compound  symmetry  case  theory  remark  result  expt.
AlInN5Sc3  I4mm  (110) surface plane, 6.7 Å thin film  MS2  -  theoretical direct band gap 1.149 eV  -
Ge6S4Se2Sn3Te3  Cm  -  GLLB-SC  doubtful  hole effective mass (harmonic mean over directions) 0.155 m₀  -
thallium bismuth disulfide  R-3m  neutral sulfur self-interstitial (S_i), +1.5% biaxial (0001) strain, 28-atom supercell, elemental reference states  r²SCAN  doubtful: it includes the strain energy of another functional's geometry  formation enthalpy 0.80 eV  -
TiVSi4  F222  (110) surface, 8.1 Å film  GGA-PBEsol  -  electronic density of states near the Fermi level (within about 0.2 eV) 0.641 states/eV per atom  -
3C-SiC  F-43m  (110) surface, 7.7 Å film, hydrogen-capped  DFT-LDA  -  VBM depth below vacuum 5.28 eV  -
Cd3SSeTe  Imm2  neutral Cd vacancy (next to 2 S and 2 Se), 30-atom cell, from the pure elements  PET-OMat-S (machine-learned potential)  -  formation enthalpy 3.02 eV  -
Ag4S4Ti  I-42m  (100) surface plane, 5.9 Å thin film  GGA-PBEsol  -  electron affinity 4.55 eV  -
O8Ti3V  C2/m  -  PW91  -  theoretical energy gap 0.00 eV  -
titanium(IV) oxide-II  -  (001) surface plane, 4.9 Å thin film  r²SCAN  -  VBM depth below vacuum 7.26 eV  TiO2 (P42/mnm): ionisation energy 7.36 eV (single crystal, (001) face, photoelectron spectroscopy)
InY2  P6_3/mmc  (10-10) surface plane, 9.2 Å thin film  GGA-PBE  -  E_vac − E_F 2.98 eV  -
Al2InO6Sc  R3  neutral indium-on-aluminum antisite defect (In_Al) (site 1 of 2), pure-element reservoirs, 40-atom supercell  MACE-MPA-0 (machine-learned potential)  -  formation enthalpy 4.26 eV  -
AlGaO3  R-3  (0001) surface plane, 8.9 Å thin film  PBE+D3  -  theoretical energy gap 3.45 eV  AlGaO3 (alloy, R-3c): band gap 6.45 eV (film, XPS energy-loss onset)
Al2InSb3  P3m1  neutral antimony-on-indium antisite defect (Sb_In), pure-element reservoirs, 24-atom supercell  GGA-PBEsol  doubtful: it includes the strain energy of another functional's geometry  formation enthalpy 1.51 eV  -
wurtzite magnesium telluride  P6_3mc  -  PBE+D3(BJ)  doubtful: it includes the strain energy of another functional's geometry  ΔE_f -0.80 eV/atom  formation enthalpy -208 kJ/mol (powder, tabulated experimental enthalpy)
Co2NiSi6  P-3m1  -  MACE-MPA-0 (machine-learned potential)  -  cell volume per atom 13.1 Å³/atom  -
O12Si3TiZr2  P2  -  GGA-PBEsol  -  cell volume per atom 15.9 Å³/atom  -
wurtzite AlAs  P63mc  (10-10) surface, 10.4 Å film  revPBE  -  VBM depth below vacuum 5.18 eV  AlAs (F-43m): ionisation energy 6 eV
Ca3Sr  Pm-3m  (111) surface, 6.4 Å film  r²SCAN  -  E_vac − E_F 2.87 eV  -
WMoSi4  Pmmn  -  PET-OMat-S (machine-learned potential)  -  ΔE_f -0.41 eV/atom  -
AlCu2GaO4  P-3m1  sodium substitutional on copper (Na_Cu), 1/8 substitution  r²SCAN  doubtful: it includes the strain energy of another functional's geometry  substitutional energy -0.91 eV  -
cinnabar-type mercury(II) selenide  P3_121  (10-10) surface plane, 6.1 Å thin film  DFT-LDA  -  theoretical direct band gap 0.709 eV  bulk HgSe (F-43m): band gap 0.0 eV (zero-gap material)
LaSb2  Cmce  -  r²SCAN  doubtful  electronic density of states near the Fermi level (within about 0.4 eV) 0.391 states/eV per atom  -
fcc copper  -  (110) surface plane, 10.1 Å thin film  GGA-PBEsol  -  E_vac − E_F 4.59 eV  work function 4.7 eV (fcc, (110) face)
3R-molybdenum(IV) telluride  R3m  sheet, 1-layer  PW91  -  electron affinity 3.83 eV  MoTe2 (P63/mmc): electron affinity 4.14 eV (film, 5.6 nm, UPS valence edge combined with the Tauc gap)